{"formula": "TiHfGe2Si2", "sg": "F222, orthorhombic", "xc": "DFT (PBEsol)", "formation energy from the elements [eV atom⁻¹]": -0.55}
{"formula": "MoTiTe2Se2", "case": "nanosheet", "xc": "DFT (LDA)", "remark": "doubtful: it includes the strain energy of another functional's geometry", "formation energy from the elements [eV atom⁻¹]": -0.54}
{"formula": "SnNi3O4", "case": "nanosheet", "xc": "DFT (PBE)", "formation energy from the elements [eV atom⁻¹]": -0.71}
{"formula": "Ni2GeSi", "sg": "Pmn21", "xc": "AM05", "remark": "doubtful: it includes the strain energy of another functional's geometry", "formation energy from the elements [eV atom⁻¹]": -0.45}
{"formula": "monoclinic gallium monotelluride", "sg": "C2/m, monoclinic", "experiment": "formation enthalpy = -78 kJ/mol (298 K, calorimetry)", "xc": "PET-OMAD-S+D3(BJ) (machine-learned potential)", "formation energy from the elements [eV atom⁻¹]": -0.26}
{"formula": "Sn2Hg2PbS5", "sg": "I4/mmm, tetragonal", "xc": "DFT (PBE)", "remark": "doubtful: the cell's symmetry or starting geometry may have kept it from a lower structure", "formation energy from the elements [eV atom⁻¹]": -0.26}
{"formula": "PdNiGe2", "sg": "Pmn21", "xc": "r2SCAN+rVV10", "remark": "doubtful: it includes the strain energy of another functional's geometry", "formation energy from the elements [eV atom⁻¹]": -0.32}
{"formula": "CdZn3Ba4O4Se4", "sg": "Pm, monoclinic", "xc": "MACE-MPA-0 (machine-learned potential)", "formation energy from the elements [eV atom⁻¹]": -1.67}
{"formula": "zinc-blende cadmium monosulfide", "sg": "F-43m, cubic", "experiment": "formation enthalpy = -147.6 kJ/mol (powder, 298 K, oxide melt drop solution calorimetry)", "xc": "DFT (LDA)", "remark": "doubtful: it includes the strain energy of another functional's geometry", "formation energy from the elements [eV atom⁻¹]": -0.65}
{"formula": "Cd6SeSTe4", "sg": "P3, trigonal", "xc": "PBE+D3(BJ)", "formation energy from the elements [eV atom⁻¹]": -0.52}
{"formula": "Ta4Zr3C7", "sg": "C2/m, monoclinic", "xc": "DFT (r2SCAN)", "formation energy from the elements [eV atom⁻¹]": -0.91}
{"formula": "Al5PAs3Sb", "sg": "R3m, rhombohedral", "xc": "PET-MAD-S 1.6+D3(BJ) (machine-learned potential)", "formation energy from the elements [eV atom⁻¹]": -0.51}
{"formula": "TiTlKF6", "sg": "P3m1, trigonal", "xc": "PET-MAD-S 1.6 (machine-learned potential)", "formation energy from the elements [eV atom⁻¹]": -3.30}
{"formula": "ZnHgB4C2Si2", "sg": "Pm", "xc": "DFT (LDA)", "formation energy from the elements [eV atom⁻¹]": 0.46}
{"formula": "W2TaZrSi8", "sg": "C222, orthorhombic", "xc": "DFT (PBE)", "remark": "doubtful: it includes the strain energy of another functional's geometry", "formation energy from the elements [eV atom⁻¹]": -0.34}
{"formula": "hexagonal antiperovskite Ba3NBi", "xc": "AM05", "remark": "doubtful: it includes the strain energy of another functional's geometry", "formation energy from the elements [eV atom⁻¹]": -1.01}
{"formula": "MoWSe2Te2", "sg": "Pm, monoclinic", "xc": "PET-MAD-S 1.6 (machine-learned potential)", "remark": "doubtful: it includes the strain energy of another functional's geometry", "formation energy from the elements [eV atom⁻¹]": -0.41}
{"formula": "ZnSnMg2O4", "sg": "P4/mmm, tetragonal", "xc": "RPBE", "formation energy from the elements [eV atom⁻¹]": -1.57}
{"formula": "AuTa5S", "sg": "F-43m, cubic", "xc": "DFT (PBE)", "formation energy from the elements [eV atom⁻¹]": -0.32}
{"formula": "RuCuBaAs2", "sg": "I-4m2, tetragonal", "xc": "MACE-MPA-0 (machine-learned potential)", "formation energy from the elements [eV atom⁻¹]": -0.50}
{"formula": "hexagonal tantalum disilicide", "experiment": "formation enthalpy = -28 kcal/mol, or -0.405 eV/atom (C40)", "xc": "DFT (PBE)", "formation energy from the elements [eV atom⁻¹]": -0.48}
{"formula": "CaGeN2", "sg": "I-42d, tetragonal", "xc": "DFT (LDA)", "formation energy from the elements [eV atom⁻¹]": -0.99}
{"formula": "ScBSe3", "sg": "I-4m2", "xc": "PET-MAD-S 1.6 (machine-learned potential)", "formation energy from the elements [eV atom⁻¹]": -0.81}
{"formula": "MoHfO5", "sg": "Pmn21, orthorhombic", "xc": "DFT (PBE)", "remark": "doubtful: it includes the strain energy of another functional's geometry", "formation energy from the elements [eV atom⁻¹]": -2.55}